monoclinic C₄H₁₂Br₄CuN₂ (C2/c), at 9 GPa by HSE06+D3 -> mean atomic volume 9.3 A^3/atom
monoclinic C₈H₅NiS₅ (P2₁), at 3 GPa by r2SCAN+D3(BJ) -> mean atomic volume 12.0 A^3/atom; vs experiment: C8H5NiS5 (P21) at ambient pressure: volume 14.36 Å³/atom (293 K, diffraction)
tetragonal Au₃Ca₄Sb (I4/mmm) by r2SCAN meta-GGA -> mean atomic volume 24.8 A^3/atom
monoclinic HfS₃ (P2₁/m), +1% uniaxial strain along [010] by rev-vdW-DF2 -> mean atomic volume 20.5 A^3/atom
tetragonal ordered Ge₀.₅Sn₀.₅OBr (P4mm) by rev-vdW-DF2 -> mean atomic volume 18.5 A^3/atom
ScGaO3 (P63/mmc) by MACE-MPA-0 (machine-learned potential) -> mean atomic volume 12.0 A^3/atom
rhombohedral ordered WS₁.₅Se₀.₅ (R3m), -2.4% biaxial strain in the (0001) plane by r2SCAN+D3(BJ) -> mean atomic volume 17.9 A^3/atom
monoclinic ordered LaCdSi₀.₂₅Ge₀.₇₅ (C2) by PET-MAD-S 1.6 (machine-learned potential) -> mean atomic volume 25.6 A^3/atom
monoclinic O₁₀SSeSn₂ (C2), at 4.5 GPa by r2SCAN meta-GGA -> mean atomic volume 12.9 A^3/atom
NaAuC2 (P4/mmm), +1% biaxial strain in the (001) plane by DFT (PBEsol) -> mean atomic volume 18.3 A^3/atom
tetragonal CsI₄MgRb (I4mm) by DFT (PBEsol) -> mean atomic volume 43.6 A^3/atom
orthorhombic CH₃GeNO (Pnma), at 6 GPa by PET-OMat-S+D3(BJ) (machine-learned potential) -> mean atomic volume 9.7 A^3/atom
SrNiRuGe2 (I-4m2), +1.6% biaxial strain in the (100) plane by PET-OMat-S (machine-learned potential) -> mean atomic volume 19.2 A^3/atom
tetragonal FeHf₂In (P4/mmm) by PET-OMat-S (machine-learned potential) -> mean atomic volume 18.8 A^3/atom
monoclinic AgAsLi₂S₃Se (Cm), +1.2% biaxial strain in the (100) plane by HSE06 hybrid DFT -> mean atomic volume 22.1 A^3/atom
orthorhombic LaMg₂Ni (Cmcm) by PET-OMat-S (machine-learned potential) -> mean atomic volume 22.3 A^3/atom; vs experiment: volume 22.75 Å³/atom (diffraction)